First-principles data

compound  space group  system  experiment  theory  volume per atom [Å^3/atom]
Hf2Ni12Si7  P-3  -  -  GGA-PBEsol  12.0
Lu3CuGeS7  P63, No. 173  at 10 GPa  -  HSE  17.6
MoZrV2Se8  P2/m, No. 10  at 1 GPa  -  r²SCAN+D3(BJ)  21.0
Pd2Si  P-62m, No. 189  -  volume 13.94 Å³/atom (diffraction)  HSE  14.0